DFT results

| compound | symmetry | functional | remark | volume per atom [Å³/atom] | measured |
|---|---|---|---|---|---|
| cesium copper niobium selenide Cs2CuNbSe4 | Fddd | rev-vdW-DF2 | - | 33.0 | volume = 33.39 Å³/atom (293 K, diffraction) |
| rhombohedral S | R-3 | AM05 | it relaxed far from the starting structure | 108.7 | volume = 23.56 Å³/atom (183 K, diffraction) |
| TiOBr | Pmmn | DFT (PBE) | it relaxed far from the starting structure | 21.2 | volume = 18.77 Å³/atom (diffraction) |
| C15 LaRh2 | Fd-3m | r2SCAN+D3 | - | 18.4 | volume = 18.49 Å³/atom (diffraction) |
| magnesium oxide MgO | Fm-3m | optB88-vdW | - | 9.5 | volume = 9.34 Å³/atom (diffraction) |
| sodium antimonide NaSb | P2_1/c | vdW-DF-cx | - | 29.7 | volume = 29.80 Å³/atom (diffraction) |
| BaNiF4 | Cmc21 | DFT (r2SCAN) | - | 14.5 | volume = 14.59 Å³/atom (296 K, diffraction) |
| 1T-NiTe2 | P-3m1 | vdW-DF3-opt2 | - | 22.5 | volume = 22.94 Å³/atom (diffraction) |
| strontium manganese arsenide SrMn2As2 | P-3m1 | DFT-LDA | - | 19.7 | - |
| stephanite (Ag5SbS4) | - | rVV10 | - | 21.9 | volume = 20.87 Å³/atom (diffraction) |
| rock-salt RbCl | Fm-3m | RPBE | - | 41.3 | volume = 35.60 Å³/atom (diffraction) |
| hexagonal perovskite Ba5Ta4O15 | - | DFT (PBEsol) | - | 14.1 | volume = 14.29 Å³/atom (298 K, diffraction) |
| Hf2SnC MAX phase | P63/mmc | vdW-DF2 | - | 18.6 | - |
| dysprosium sulfide Dy2S3 | Pnma | SCAN | - | 21.2 | volume = 21.38 Å³/atom (diffraction) |
| cesium lutetium selenide CsLu7Se11 | Cmce | BLYP | - | 30.7 | volume = 28.19 Å³/atom (293 K, diffraction) |
| Cs2W3O9(TeO3) | P6_3 | PBE0 | - | 16.5 | volume = 16.03 Å³/atom (296 K, diffraction) |